Cr1 O9 Ru2 Sr3 in Cmcm by PBE+U => highest spin magnetic moment among all atomic sites 2.760 μ_B
Mn2Ta2O7 in Fd-3m, spins alternating (001) planes by hybrid DFT (HSE06) => calculated bandgap 3.53 eV
Fe3 Li3 O8 Pd1 in R-3m by DFT (r2SCAN) => highest spin magnetic moment among all atomic sites 4.114 μ_B
TaVC2 in P-6m2, -1% uniaxial strain along [0001] by MS2 (remark: doubtful) => mean Fermi speed 4.059 10⁵ m/s
Ge3 Pb3 Sn2 in P3m1 by DFT (r2SCAN) => heat of formation 0.23 eV/atom
IrMoO5 in Amm2 by LAK (remark: doubtful: it includes the strain energy of another functional's geometry) => heat of formation -1.49 eV/atom
Gd2OTe2 in P21/c by PBE+U => heat of formation -2.37 eV/atom
Ag1 As2 Ca1 Co1 in I-4m2, -2.25% equibiaxial strain in (110), other strain components zero by DFT (PBEsol) (remark: not the ground state) => average distance from each atom to its closest neighbor 2.583 Å, minimum distance from As to its nearest neighbors 2.450 Å, maximum distance from As to its first-shell neighbors 2.476 Å
S8 Ta1 W3 in Cm, +2% equibiaxial strain in (100), other strain components zero by DFT (LDA) => calculated bandgap 0.00 eV
hcp Au in P63/mmc, started as hcp by DFT (PBEsol) (remark: doubtful) => energy relative to fcc 3.45 meV per atom
Fe1 Mn1 Ni5 Pd1 in P4/mmm by MACE-MPA-0 (machine-learned potential) => mean atomic volume 12.0 Å³/atom
Cu1 I4 Na3 in P-43m by DFT (r2SCAN) (remark: without LO-TO splitting) => highest optical phonon frequency at Γ 164 1/cm
orthorhombic PbF2 by optB88-vdW => calculated bandgap 4.26 eV; vs experiment: PbF2 (phase not stated): band gap = 5.8 eV (300 K)
Ge3 Si1 in P-6m2, uniaxial [1-100] strain of +2%, laterally clamped by GFN1-xTB (tight binding) => lowest zone-centre optic mode frequency (negative when imaginary) 45.03 1/cm
Ba1 Mo1 O8 P2 in C2/m, uniaxial strain ε = +1% along [001] by DFT (PBEsol) => mean atomic volume 14.3 Å³/atom; vs experiment: unstrained Ba1 Mo1 O8 P2 (C2/m): volume = 14.06 Å³/atom (diffraction)
IrCo3Si4 in R3, +2% uniaxial strain along [0001], other dimensions held by SevenNet-0 (machine-learned potential) (remark: without LO-TO splitting) => highest optical phonon frequency at Γ 374 1/cm